HSE06 run on CaLaRh2 [P4/mmm] finished: calculated VBM–CBM gap = 0.00 eV
GGA-PBEsol run on vanadium tungsten oxide (VWO5) [P4/n] finished: calculated VBM–CBM gap = 0.33 eV
r²SCAN run on Cr-Ir-Au compound Cr2IrAu5 [I4/mmm] finished: calculated VBM–CBM gap = 0.00 eV
PBEsol+D3 run on mercury boride (Hg2B) [P-3m1] finished: calculated VBM–CBM gap = 0.00 eV
HSE06 run on Sr-Mg-Ag-In compound SrMgAg2In2 [P-3m1], shear strain of +1.5% between the [1-100] and [0001] directions finished: calculated VBM–CBM gap = 0.00 eV
HSE06 run on Ga3P2As [I-4m2], biaxially strained by -3% in the (001) plane finished: calculated VBM–CBM gap = 1.83 eV
HSE06 run on Sn3O4 (tritin tetraoxide) [Pbam] finished: calculated VBM–CBM gap = 1.79 eV [experimental value: Sn3O4 (phase not stated): optical gap 2.73 eV (microwave-hydrothermal flower-like microspheres)]
evGW0@PBEsol run on Zn2P2Se5S [P1] finished: calculated VBM–CBM gap = 2.52 eV
GGA-PBEsol run on In5N2P2Sb [R3m] finished: calculated VBM–CBM gap = 0.00 eV
HSE06 run on Ga2O3 (gallium sesquioxide) [Pbcn], -1% uniaxial strain parallel to [001] finished: calculated VBM–CBM gap = 4.32 eV [experimental value: unstrained Ga2O3 (beta, monoclinic, C2/m): band gap 4.6 eV (powder, 300 K, diffuse reflectance)]
GGA-PBEsol run on AgSrCO3F [P-6m2] finished: calculated VBM–CBM gap = 1.79 eV
HISS run on Pt-Cu-Zn compound Pt2CuZn [P4/mmm] finished: calculated VBM–CBM gap = 0.00 eV